Simulation summary

| Compound | Symmetry | Functional | Volume per atom [Å³ per atom] | lab value |
|---|---|---|---|---|
| Ca2Pd5Sn | I4mm | r2SCAN meta-GGA | 18 | - |
| Bi2CuO4 | I4cm | r2SCAN meta-GGA | 16 | Bi2CuO4 (P4/ncc): volume 14.96 Å³/atom (75 K, diffraction) |
| Sc3Ru2Ga4 | C2/m | r2SCAN meta-GGA | 17 | - |
| Ca2Co7P4 | Pmn21 | r2SCAN meta-GGA | 13 | - |
| AgBr5PuTl | C2/c | r2SCAN+U | 36 | - |
| C5H8N2O5 | P-1 | r2SCAN+rVV10 | 8 | volume 8.94 Å³/atom (294 K, diffraction) |
| HfNiO6Sr2 | Fm-3m | r2SCAN+U | 12 | - |
| Ni3Pd4V2 | C2/m | r2SCAN meta-GGA | 13 | - |
| Ba2Cu3LaO6 | P4/mmm | r2SCAN meta-GGA | 15 | - |
| Mo2O8Zr | P-3m1 | r2SCAN meta-GGA | 17 | Mo2O8Zr (C2/c): volume 13.00 Å³/atom (diffraction) |
| ZrZnGe | Pnma | r2SCAN meta-GGA | 17 | - |
| Ni3RhSb4Sr2 | P-4m2 | r2SCAN meta-GGA | 21 | - |
| KNaBi2Ti4O12 | Amm2 | r2SCAN meta-GGA | 13 | - |
| Tl9ThTe6 | I4/m | r2SCAN+rVV10 | 33 | - |
| Ir8MgY3 | R3m | r2SCAN meta-GGA | 18 | - |
| Sc3Se6Y | P21/m | r2SCAN meta-GGA | 24 | - |
| Ba2MgO6Po | Fm-3m | r2SCAN meta-GGA | 14 | - |
| Cr3Ni12Al | P4/mmm | r2SCAN meta-GGA | 11 | - |
| BaO12Pd3Rh4 | Im-3 | r2SCAN meta-GGA | 11 | - |
| BaMgO8V2Zn | Iba2 | r2SCAN meta-GGA | 13 | - |
| Ca2CuO6Te | P21/c | r2SCAN+U | 12 | - |
| KZr2(PO4)3 | R-3c | r2SCAN meta-GGA | 15 | volume 14.53 Å³/atom (diffraction) |
| Ga2In5Mg | I4/mmm | r2SCAN meta-GGA | 24 | - |
| Fe4Hf5Pd | P4/mmm | r2SCAN meta-GGA | 16 | - |
| Dy4Ge6Ir7 | Im-3m | r2SCAN meta-GGA | 17 | - |
| Ca9In4N | I4/m | r2SCAN meta-GGA | 30 | - |
| C26H24Cl2CoN4O8 | P-1 | r2SCAN+rVV10 | 10 | - |
| Ag2MnV2Se6 | C2/m | r2SCAN meta-GGA | 23 | - |
| BGa2Ni2Y | P4/mmm | r2SCAN meta-GGA | 14 | - |
| Cs3HoSm2Te6 | C2/m | r2SCAN+rVV10 | 40 | - |
| As2GeO8Sr | C2/m | r2SCAN meta-GGA | 13 | - |
| Sr2PdH6 | I4/mmm | r2SCAN meta-GGA | 12 | - |